[TPSS] C1 N2 Nb1 Ta1 Ti1 (space group Pm, no. 6), periodic 1/1 multilayer: density of states within about 0.4 eV of the Fermi level = 0.429 states/eV per atom
[WC] La2CF (space group R-3m): density of states within about 0.4 eV of the Fermi level = 0.350 states/eV per atom
[PBEsol] Ag3Au3In2 (space group P-6m2) (remark: doubtful: the average over energy may be far from the value at the Fermi level itself, and can even change the other way): density of states within about 0.4 eV of the Fermi level = 0.311 states/eV per atom
[optB88-vdW] Ni1 Sn1 (space group P6₃/mmc, no. 194): density of states within about 0.4 eV of the Fermi level = 0.513 states/eV per atom
[r2SCAN+SOC] Au2 Cu1 In3 Pd1 Sn1 (space group Pmm2, no. 25), periodic 1/1 multilayer: density of states within about 0.4 eV of the Fermi level = 0.337 states/eV per atom
[PBE+D3(BJ)] S1 Se1 Te2 V1 W1 (space group P3m1, no. 156), periodic 1/1 multilayer: density of states within about 0.4 eV of the Fermi level = 0.333 states/eV per atom, spin polarisation near the Fermi level = -24.93 %, largest spin moment on one atom = 0.747 μB
[PBE] ZrTi2VSi4 (space group Pmmm): density of states within about 0.4 eV of the Fermi level = 0.614 states/eV per atom
[PBE] Al1 I1 Li1 P1 (space group P6₃mc, no. 186): density of states within about 0.4 eV of the Fermi level = 0.233 states/eV per atom
[PBE] Pt1 Se2 Te2 Ti1 (space group P3m1, no. 156), periodic 1/1 multilayer (remark: doubtful): density of states within about 0.4 eV of the Fermi level = 0.382 states/eV per atom
[PW91] face-centered cubic Al: density of states within about 0.4 eV of the Fermi level = 0.397 states/eV per atom, Drude plasma energy (mean over directions) = 12.51 eV, resistivity times mean free path, ρλ (mean over directions) = 4.987 10⁻¹⁶ Ω m²; vs experiment: plasma energy = 14.8 eV, product of resistivity and mean free path = 7.6 10⁻¹⁶ Ω m² (single crystal, by Fuchs' model, residual resistivity against thickness)
[LDA] Ge1 Pd1 Pt1 Si1 (space group Pm, no. 6), periodic 2/2 multilayer: density of states within about 0.4 eV of the Fermi level = 0.271 states/eV per atom
[LDA] Co1 Ni1 Ru1 (space group P3m1, no. 156): density of states within about 0.4 eV of the Fermi level = 1.541 states/eV per atom, spin polarisation near the Fermi level = -17.44 %, largest spin moment on one atom = 1.356 μB
[BLYP] Ti4CoNiCu2 (space group P4mm), 1 + 1 superlattice: density of states within about 0.4 eV of the Fermi level = 0.947 states/eV per atom, spin polarisation near the Fermi level = -16.38 %, largest spin moment on one atom = 0.980 μB
[PBE] PtNiZn2 (space group Pmmm): density of states within about 0.4 eV of the Fermi level = 0.310 states/eV per atom, shear modulus (Hill average) = 63.11 GPa, Young's modulus (Hill average) = 167.2 GPa, highest zone-centre vibration of the computed cell = 219.4 cm⁻¹
[PBE] Co1 Pt1 (space group P4/nmm, no. 129), periodic 2/2 multilayer: density of states within about 0.4 eV of the Fermi level = 1.100 states/eV per atom, spin polarisation near the Fermi level = -50.30 %, largest spin moment on one atom = 1.905 μB; vs experiment: Co1 Pt1 (P4/mmm): ordered moment = 1.7 μB (powder, for Co, neutron diffraction)
[PBE] Ni1 Pd1 (space group P6̄m2, no. 187), periodic 3/3 multilayer: density of states within about 0.4 eV of the Fermi level = 1.635 states/eV per atom, spin polarisation near the Fermi level = -55.29 %, largest spin moment on one atom = 0.781 μB
[r2SCAN+D3(BJ)-ATM] NbW (space group P4/nmm), 4 + 4 superlattice: density of states within about 0.4 eV of the Fermi level = 0.640 states/eV per atom
[PBEsol] Co1 Mn1 Ni1 Pt1 (space group P4mm, no. 99): density of states within about 0.4 eV of the Fermi level = 1.185 states/eV per atom, spin polarisation near the Fermi level = -38.66 %, largest spin moment on one atom = 3.345 μB
[r2SCAN] Al4 As4 Bi1 In2 P1 (space group P3m1, no. 156), periodic 1/1 multilayer: density of states within about 0.4 eV of the Fermi level = 0.133 states/eV per atom
[r2SCAN] O6 Sn1 Sr2 Ta1 (space group P4/mmm, no. 123): density of states within about 0.4 eV of the Fermi level = 0.244 states/eV per atom
[rSCAN] Al2 Ge1 Mn2 Si1 (space group P4mm, no. 99), periodic 1/1 multilayer: density of states within about 0.4 eV of the Fermi level = 0.365 states/eV per atom, spin polarisation near the Fermi level = 3.71 %, largest spin moment on one atom = 2.092 μB
[BLYP] C2 Hf1 N2 Zr3 (space group Pmm2, no. 25), periodic 2/2 multilayer: density of states within about 0.4 eV of the Fermi level = 0.208 states/eV per atom
[PBEsol] Hf1 N2 Zr1 (space group C2/m, no. 12): density of states within about 0.4 eV of the Fermi level = 0.306 states/eV per atom
[PBEsol] Ge1 Si1 Ti2 (space group Pmmm, no. 47): density of states within about 0.4 eV of the Fermi level = 0.668 states/eV per atom
[LDA (VWN)] Ge2 Ni1 Pt1 (space group Pmc2₁, no. 26): density of states within about 0.4 eV of the Fermi level = 0.312 states/eV per atom
[PBE] fcc Ru: density of states within about 0.4 eV of the Fermi level = 1.116 states/eV per atom, Drude plasma energy (mean over directions) = 10.37 eV, resistivity times mean free path, ρλ (mean over directions) = 3.554 10⁻¹⁶ Ω m²; vs experiment: Ru (P63/mmc): product of resistivity and mean free path = 5.06 10⁻¹⁶ Ω m² (film, by Fuchs' model, Fuchs-Sondheimer fit of resistivity against thickness)
[PBEsol] C15 HfV2 (space group Fd-3m): density of states within about 0.4 eV of the Fermi level = 1.954 states/eV per atom
[PBE] Bi1 Lu2 P1 (space group R3̄m, no. 166): density of states within about 0.4 eV of the Fermi level = 0.320 states/eV per atom
[PBE] Be2 Nb1 Si2 Y1 (space group P3̄m1, no. 164): density of states within about 0.4 eV of the Fermi level = 0.242 states/eV per atom
[PBEsol] CuPt-ordered Ga₂SbAs: density of states within about 0.4 eV of the Fermi level = 0.049 states/eV per atom
[optB88-vdW] C2 Hf1 Mo1 N2 Zr2 (space group Cm, no. 8), periodic 1/1 multilayer: density of states within about 0.4 eV of the Fermi level = 0.462 states/eV per atom
[LDA] HfScV2Al4Sb4 (space group C222), 2 + 2 superlattice: density of states within about 0.4 eV of the Fermi level = 0.528 states/eV per atom